Calculated properties

When Sr2TiGeO6 (space group Fm-3m) is calculated with B3LYP, the calculated direct band gap is 4.734 eV. When Cu2InAlO4 (space group P-3m1) is calculated with SevenNet-l3i5+D3(BJ) (machine-learned potential), the single-crystal elastic constant C44 is 25.17 GPa, the Poisson's ratio (Voigt–Reuss–Hill average) is 0.355, the longitudinal wave velocity of the polycrystalline aggregate is 6.088 km/s, the transverse sound velocity vt of the polycrystalline aggregate is 2.888 km/s and the θD^el is 424.2 K. We ran PBE on spinel cadmium aluminate (space group Fd-3m) and found that its calculated bandgap energy is 2.67 eV. When La2YLuO6 (space group P3m1) (at 1.5 GPa) is calculated with MACE-MPA-0 (machine-learned potential), the average volume per atom is 14.7 Å^3/atom. When rock salt calcium telluride (space group Fm-3m) (-2% uniaxial strain along [001]) is calculated with PBEsol, the min. optical phonon freq. at Γ (imag. as negative) is 157.2 1/cm. We ran r2SCAN+rVV10 on Sn2Sb2Te5 (space group R3m) (-1% biaxial strain in the (0001) plane) and found that its calculated bandgap energy is 0.00 eV. We ran PBEsol on GaAl2BN4 (space group Pm) and found that its CBM effective mass is 0.34 m_e. When PbSiP2 (space group R3m) (at 1 GPa) is calculated with PBE+D3(BJ), the lattice parameter a is 3.709 Å, the cell length c is 24.85 Å, the D_calc is 5.002 g/cc, the average nearest-neighbour interatomic distance is 2.334 Å, the shortest center-to-vertex distance in the Pb coordination polyhedron is 2.623 Å and the d_max from Pb to its first coordination shell is 2.623 Å. When Na3V6N11 (space group P4bm) (+2.4% biaxial strain in the (100) plane) is calculated with PBEsol, the average volume per atom is 14.2 Å^3/atom. When Fe3Ag (space group Pm-3m) is calculated with EAM (force field), the average volume per atom is 13.8 Å^3/atom. When a 2D sheet of tungsten disulfide (+0.5% uniaxial strain in its plane, at right angles to a shortest lattice vector) is calculated with Stillinger-Weber (force field), the total energy per atom referenced to zero strain is 0.272 meV atom⁻¹ and the uniaxial stress as force per unit width (positive for tension) is 0.616 N/m. Measurements on unstrained Zn2InGaO5 (P63/mmc) find a band gap of 3.23 eV (powder, optical gap). When Zn2InGaO5 (space group P63/mmc) (+4.5% biaxial strain in the (0001) plane) is calculated with HSE06@PBE, the calculated direct band gap is 2.811 eV. We ran PBE on a 2D sheet of HfNbSe2Te2 (remark: doubtful) and found that its workfunction is 4.84 eV. Experiment gives unstrained La2CoO4 (Cmce) a volume of 13.50 Å³/atom (diffraction). When Ruddlesden-Popper La2CoO4 (space group I4/mmm) (-1% biaxial strain in the (110) plane) is calculated with MACE-MPA-0 (machine-learned potential), the average volume per atom is 13.6 Å^3/atom. When Pb5Zr3Hf2O15 (space group R3m) is calculated with MACE-MPA-0 (machine-learned potential), the min. optical phonon freq. at Γ (imag. as negative) is -39.51 1/cm. We ran PBEsol on BaSrZr2O6 (space group P4/mmm) (+2% biaxial strain in the (001) plane) (remark: doubtful) and found that its total energy per atom referenced to zero strain is 12.15 meV atom⁻¹.